How well do first-principles methods describe Na2TiGeO5 (P4/nmm)?

Volume
- calculated, DFT-PBE: 13.13 Å³/atom
- calculated, DFT-r2SCAN: 12.6 Å³/atom
- calculated, DFT-HSE06: 12.68 Å³/atom
- experiment: 12.71 Å³/atom (diffraction)
- experiment: 13.74 Å³/atom (diffraction)